Simulation summary

Compound & Space group & System & Theory & Remark & Result & measured \\
\hline
SnSi$_{4}$Ge$_{5}$ & Imm2, #44 & [100], [001] shear strain component = +6.75% & r²SCAN & doubtful: the gap is so narrow that the bands may be crossed or inverted & calculated lowest direct bandgap 0.283 eV & - \\
Mo$_{3}$Se$_{3}$S$_{2}$Te & Cm, #8 & - & HSE06+D3(BJ) & - & calculated lowest direct bandgap 1.407 eV & - \\
In$_{5}$AlP$_{5}$Sb & Pmm2, #25 & +2% strain along the [100] axis, no transverse cell relaxation & GGA-PBEsol & doubtful: the gap is so narrow that the bands may be crossed or inverted & calculated lowest direct bandgap 0.081 eV & - \\
CsCdTlP$_{2}$ & C2/m, #12 & using the CsCdInP$_{2}$ cell parameters & HSE & - & calculated lowest direct bandgap 0.751 eV & - \\
Mg3Cd3S4Se2 & P3m1 & +1.5% biaxial strain in the (0001) plane & HSE & - & calculated lowest direct bandgap 2.396 eV; hole effective mass (harmonic mean over directions) 0.535 m0; elastic strain energy 3.009 meV atom⁻¹; mean in-plane stress (negative in compression) 1.351 GPa & - \\
AuTaBr6 & R-3 & at 8 GPa & RS-DDH & - & calculated lowest direct bandgap 1.332 eV & - \\
K6H2ClF3 & Cm & - & HSE & - & calculated lowest direct bandgap 4.719 eV; G$_{H}$ 12.50 GPa; Young's modulus E in the Hill approximation 31.19 GPa; isotropic Poisson ratio (VRH) 0.247; polycrystalline P-wave velocity 4.287 km s⁻¹; transverse acoustic velocity v$_{T}$ in polycrystalline form 2.484 km s⁻¹ & - \\
YTaO$_{4}$ & P-4m2, #115 & - & HSE06@PBE & - & calculated lowest direct bandgap 4.754 eV & YTaO4 (C2/c): band gap = 5.0 eV (transmittance) \\
trigonal ordered Ba₀.₅Sr₀.₅SeO₄ & No. 164 & - & DD-r2SCANH & - & calculated lowest direct bandgap 8.270 eV & - \\
wurtzite MgS & P6$_{3}$mc, #186 & - & GW (G0W0 from PBE) & - & calculated lowest direct bandgap 5.107 eV & - \\
C$_{8}$H$_{10}$ & P2$_{1}$/c, #14 & at 3 gigapascals & HSE06+D3 & - & calculated lowest direct bandgap 5.079 eV & - \\
Rb$_{4}$NaAgLi$_{2}$Te$_{4}$ & I-42m, #121 & - & optB86b-vdW & - & calculated lowest direct bandgap 1.763 eV & - \\
CdAl$_{2}$O$_{4}$ & P-42m, #111 & - & TM & - & calculated lowest direct bandgap 2.466 eV & - \\
InS & Pnnm, #58 & uniaxial strain ε = +1% along [001] & r2SCAN50 & - & calculated lowest direct bandgap 4.920 eV & unstrained InS (Pnnm): smallest direct gap = 2.45 eV (single crystal, 290 K, electroreflectance) \\
CsNaZnS$_{2}$ & C2/c, #15 & uniaxial strain ε = +3% along [100] & vdW-DF2 & - & calculated lowest direct bandgap 2.462 eV & - \\
CoTeCl & P2$_{1}$/m, #11 & - & HSE & - & calculated lowest direct bandgap 1.816 eV & - \\